How well do first-principles methods describe alpha-Bi2Mo3O12?

Static dielectric constant. Calculations give 25.7 with r2SCAN+rVV10, 26 with PBE+U, 23.5 with HSEsol, 21.3 with B3LYP, 25.4 with r2SCAN+D4, 26.4 with DFT (LDA), 21.3 with PBE0, 27 with DFT (PBEsol), 25.3 with DFT (r2SCAN), 21.2 with hybrid DFT (HSE06) and 23.8 with r2SCANh. In the lab it is 19 (ceramic, at microwave frequency).

Volume. Calculations give 14 Å³/atom with MS2, 14.55 Å³/atom with hybrid DFT (HSE06), 14.86 Å³/atom with PBE+U, 13.96 Å³/atom with SCAN, 13.25 Å³/atom with DFT (LDA), 14.25 Å³/atom with AM05, 14.02 Å³/atom with r2SCAN0, 14.17 Å³/atom with optB88-vdW, 13.88 Å³/atom with DFT (PBEsol), 14.52 Å³/atom with PBE0, 13.76 Å³/atom with r2SCAN+rVV10, 15.21 Å³/atom with B3LYP, 13.86 Å³/atom with vdW-DF-cx and 14.12 Å³/atom with DFT (r2SCAN). In the lab it is 13.99 Å³/atom (diffraction).

Band gap. Calculations give 2.25 eV with DFT (LDA), 4.10 eV with G0W0@PBE, on the r2SCAN structure, 2.43 eV with DFT (PBEsol), 3.69 eV with hybrid DFT (HSE06), 2.48 eV with optB88-vdW, 2.53 eV with revTPSS, 2.45 eV with rev-vdW-DF2, 4.71 eV with PBE0, 2.43 eV with optB86b-vdW, 3.67 eV with r2SCANh, 4.40 eV with PBE0, on the r2SCAN structure, 3.69 eV with HSE06, on the r2SCAN structure, 2.60 eV with r2SCAN+rVV10, corrected for spin-orbit coupling and 4.63 eV with r2SCAN0, on the r2SCAN structure. Measurements give 2.88 eV.

Density. Calculations give 6.03 g/cm³ with hybrid DFT (HSE06), 6.37 g/cm³ with r2SCAN+rVV10 and 6.21 g/cm³ with DFT (r2SCAN). Measurements give 5.95 g/cm³ (monoclinic, 298 K), 6.197 g/cm³ (α, X-ray density) and 6.26 g/cm³ (single crystal).